Simulation summary

Crystal  Space group  Case  Method  Result  observed
InGaN2  #156  substitutional O on the N site (next to 1 Ga and 3 In), under +1% of biaxial strain in the (0001) plane (on the ordered crystal's own axes), 1 in 18  DFT (PBEsol)  calculated widest gap near the Fermi level 0.227 eV; calculated gap between filled and empty levels 0.000 eV  In0.5Ga0.5N (alloy, wurtzite, P63mc): band gap 1.75 eV (film, 295 K, optical absorption)
Ga4PN3  #215  neutral N antisite on the P site, 64-atom cell  r2SCAN meta-GGA  calculated widest gap near the Fermi level 0.301 eV; calculated gap between filled and empty levels 0.301 eV  -
In3As2Sb(11-20) slab  #156  6.6 Å film  DFT (PBE)  electron affinity 4.32 eV  -
HfO2(001) slab  #61  10.1 Å film  optB88-vdW  ionization potential 7.60 eV  -